Simulation summary

Formula	Space group	System	expt.	Theory	Remark	Maximum zone-center phonon frequency (no LO-TO splitting) [cm-1]
8H-zinc sulfide	-	ε_[0001] = +4.5%, uniaxial	unstrained ZnS (F-43m): highest zone-centre phonon 277 cm⁻¹ (Raman scattering at room temperature)	PBE	without LO-TO splitting	308
rock salt cadmium oxide	-	at a pressure of 3 GPa	CdO (rocksalt, Fm-3m) at ambient pressure: highest zone-centre phonon 262 cm⁻¹ (infrared measurements)	PBEsol	without LO-TO splitting	272
1T-hafnium diselenide	-	sheared by +4.5% between the [11$\bar{2}$0] and [0001] axes	-	PBE+D3(BJ)	without LO-TO splitting	219
rhombohedral KCu$_{3}$O$_{2}$	R$\bar{3}$m	lattice fixed to that of AgCu$_{3}$O$_{2}$	-	PBEsol	without LO-TO splitting	727
tetragonal Pb$_{2}$SeTe	P4/mmm	-	-	GFN1-xTB (tight binding)	without LO-TO splitting	93
matlockite (PbFCl)	P4/nmm	-2.25% biaxial strain in the (001) plane	-	PBEsol	without LO-TO splitting	291
Ge	P43212	-	Ge (diamond, Fd-3m): highest zone-centre phonon 300.6 cm⁻¹ (Raman)	CHGNet 0.3.0 (machine-learned potential)	doubtful: it relaxed to a cell whose proportions differ from the given one's by over 8%; without LO-TO splitting	170
cesium tin(IV) iodide double perovskite	-	(001) biaxial strain, ε = +1.5%	-	PET-MAD-S 1.6 (machine-learned potential)	without LO-TO splitting	161
trigonal Na$_{2}$SO	P31m	-	-	MACE-MPA-0 (machine-learned potential)	without LO-TO splitting	671
w-boron nitride	-	(0001) biaxial strain, ε = +1.5%	unstrained BN (hexagonal, AA' stacking, P63/mmc): highest zone-centre phonon 1366 cm⁻¹ (Raman spectroscopy)	PET-OMAD-S (machine-learned potential)	without LO-TO splitting	1099
rhombohedral antimony	-	+2% biaxial strain in (0001), no Poisson relaxation	unstrained Sb (rhombohedral beta-antimony, R-3m): highest zone-centre phonon 150.1 cm⁻¹ (Raman microscopy)	PBE	without LO-TO splitting	141
NaAgO2	C2/m	+4.5% shear strain between [010] and [100]	-	PBEsol	without LO-TO splitting	580
wurtzite MgO	P63mc	on the lattice of ZnO	unstrained MgO (rocksalt, Fm-3m): highest zone-centre phonon 396 cm⁻¹ (single crystal, 300 K, infrared spectroscopic ellipsometry)	PBEsol+U	without LO-TO splitting	576
cubic CsO$_{4}$Cl	-	(111) biaxial strain, ε = +1.2%	-	PBE	without LO-TO splitting	1017
monoclinic BeGa$_{2}$O$_{4}$	P2$_{1}$/m	(001) biaxial strain, ε = +3.6%	-	GFN1-xTB (tight binding)	without LO-TO splitting	660
cubic PtFe	Pm$\bar{3}$m	-	-	PBEsol	not the ground state; without LO-TO splitting	172
cubic RuGe	Pm$\bar{3}$m	ε_[001] = -1.2%, uniaxial	-	PBEsol	without LO-TO splitting	174
trigonal Al$_{5}$InN$_{6}$	P31m	(0001) biaxial strain, ε = -1.5%	-	PBE	without LO-TO splitting	764
wurtzite cadmium sulfide	-	sheared by +2.25% between the [11$\bar{2}$0] and [0001] axes	CdS (F-43m): highest zone-centre phonon 246 cm⁻¹ (film, 4.1 nm, 100 K, in situ resonant Raman)	LDA	without LO-TO splitting	307
monoclinic TaRuSe$_{4}$	P2$_{1}$/c	-	-	MACE-MPA-0 (machine-learned potential)	without LO-TO splitting	213
HfSnO4	Cmmm	-	-	PBE	without LO-TO splitting	738
orthorhombic CoAgSi$_{2}$	Pmc2$_{1}$	-	-	MACE-MPA-0 (machine-learned potential)	doubtful: it relaxed to a cell whose proportions differ from the given one's by over 8%; without LO-TO splitting	338
Sr2Zr2TeSe5	Amm2	-	-	MACE-MPA-0 (machine-learned potential)	without LO-TO splitting	230
LiH	Fm-3m	+2% uniaxial strain along [111], other dimensions held	unstrained LiH (Fm-3m): highest zone-centre phonon 592.4 cm⁻¹	LDA	without LO-TO splitting	636
hexagonal TaSiC$_{2}$	P6$_{3}$mc	-	-	PBEsol	without LO-TO splitting	732
cubic zinc oxide (ZnO)	F$\bar{4}$3m	-	ZnO (P63mc): highest zone-centre phonon 551.7 cm⁻¹ (single crystal, 10 K, inelastic neutron scattering)	MS2	without LO-TO splitting	386
B2 FeRh	Pm-3m	-4.5% biaxial strain in the (001) plane	-	PBEsol	without LO-TO splitting	221
NaAgSe	P4/nmm	+0.75% biaxial strain in the (001) plane	-	LDA	without LO-TO splitting	182
orthorhombic PdCoSi$_{2}$	Pmc2$_{1}$	-	-	PET-OMat-S (machine-learned potential)	without LO-TO splitting	405
rock salt hafnium nitride	-	-	-	RPBE	without LO-TO splitting	473
trigonal AgInAsCl	P3m1	-	-	PBEsol	without LO-TO splitting	234
Ga$_{2}$TeSe	-	ultrathin sheet	-	PET-OMat-S (machine-learned potential)	without LO-TO splitting	277